Simulation summary

epsilon-Ti₂N, (001) surface, film thickness 4.5 Å | rVV10 | surface energy: 2.75 J/m²
monoclinic CuP₂ (space group P2₁/c, no. 14), V_P× (4-fold site), 24-atom simulation cell, P-rich chemical potentials | DFT (PBEsol) | formation energy: 2.43 eV
ZnO (space group P42/mnm), (100) surface, 5.5 Å film | DFT (PBEsol) | mean distance to the nearest neighbour: 1.867 Å | distance between the film's outermost nuclei: 3.116 Å | shortest distance between two atoms: 1.852 Å
PbSb2O6-type SrSb2O6 (space group P-31m), neutral Sr interstitial, 27-atom cell | r2SCAN meta-GGA | calculated widest gap near the Fermi level: 1.877 eV | calculated gap between filled and empty levels: 1.404 eV; vs observed: undoped SrSb2O6 (P-31m): band gap 5.0 eV (powder, optical)
orthorhombic MgZn₂O₃ (space group Pmm2, no. 25), V_O× (site 4 of 4), vs. pure elements, 24 atoms/cell | DFT (PBEsol) | formation energy: 4.89 eV
monoclinic Mo₃S₄Se₂ (space group Cm, no. 8) | DFT-LDA (remark: doubtful: it includes the strain energy of another functional's geometry) | formation energy: -0.96 eV per atom
InGa2P2As (space group Cm), neutral As vacancy, 36-atom cell | DFT-LDA (remark: doubtful) | net spin moment of the cell: 0.001 μB | largest spin moment on one atom: 0.000 μB
orthorhombic AlAs (space group Imm2, no. 44), V_As×, (110) biaxial strain ε = -1.6%, 32-atom cell, Al-rich limit | MACE-MPA-0 (machine-learned potential) | formation energy: 2.11 eV
Ge3Si3N8 (space group R3), Al substituting for Si, 1 in 6 | DFT (PBE) (remark: doubtful) | net spin moment of the cell: 0.232 μB | largest spin moment on one atom: 0.085 μB
orthorhombic Zr₄CN (space group Cmmm, no. 65), (010) surface, film thickness 15.3 Å | DFT (PBEsol) | density of states within about 0.2 eV of the Fermi level: 0.693 states/eV per atom
hexagonal In₂SeS (space group P6₃mc, no. 186) | PBE+D3(BJ) | calculated smallest direct gap: 0.575 eV
bcc Fe (space group Im-3m, no. 229), Li_Fe, doped with 12.5% lithium | DFT (PBEsol) (remark: doubtful: the average over energy may be far from the value at the Fermi level itself, and can even change the other way) | density of states within about 0.4 eV of the Fermi level: 0.853 states/eV per atom | spin polarisation near the Fermi level: 9.71 %
rhombohedral In₅As₂Sb₃ (space group R3m, no. 160) | PET-OMat-S (machine-learned potential) | formation energy: -0.14 eV per atom
cubic K₂Sn₂O₃, Bi_Sn, sublattice concentration 1/8 | LAK (remark: doubtful) | net spin moment of the cell: 0.926 μB | largest spin moment on one atom: 0.278 μB
rhombohedral TiHfCN (space group R3m, no. 160), (11-20) surface, film thickness 9.5 Å | DFT (PBE) | density of states within about 0.2 eV of the Fermi level: 0.411 states/eV per atom
hexagonal ZrMoS₄ (space group P-6m2, no. 187), Mo_Zr×, calculated in a cell of 24 atoms | DFT-LDA | density of states within about 0.4 eV of the Fermi level: 0.334 states/eV per atom